Q: What does SCAN+rVV10 give for GaAl3N2Sb2 (P-4m2)?
A: The energy of formation is -0.64 eV/atom.

Q: What does OFR2 give for Ti4RhPd (P4/mmm) ((001)-plane biaxial strain: -2%)?
A: The density of states within about 0.2 eV of the Fermi level is 0.623 states/eV per atom, the energy relative to the unstrained cell is 6.847 meV/atom and the mean in-plane stress, positive in tension is -2.982 GPa.

Q: What does HSE06 give for CaNi2PdZn2 (P-3m1)?
A: The density of states within about 0.2 eV of the Fermi level is 0.309 states/eV per atom, the shear modulus (Hill average) is 33.64 GPa, the Young's modulus (Hill average) is 88.38 GPa, the elastic constant C11 is 171.8 GPa, the elastic constant C12 is 77.30 GPa and the elastic constant C13 is 45.38 GPa.

When NaMgAs (P4/nmm) is measured, the volume is 23.18 Å³/atom (diffraction).
Q: What does PET-OMat-S (machine-learned potential) give for NaMgAs (P4/nmm)?
A: The volume is 23.4 Å³/atom.

Q: What does RPA@r2SCAN give for Ti4Cu3Hg (I4/mmm)?
A: The energy of formation is 0.01 eV/atom.

Q: What does PBEsol give for Ba2SrNP (P4/mmm)?
A: The energy of formation is -0.73 eV/atom.

When CaO (Fm-3m) at ambient pressure is measured, the band gap is 6.9 eV (direct, from optical data).
Task: estimate the LDA result for rock-salt CaO (Fm-3m) (at 8 GPa).
Answer: theoretical band gap 3.40 eV

Q: What does r2SCAN give for Re2CoGa (F-43m) (remark: without LO-TO splitting)?
A: The top optical phonon is 214 cm-1.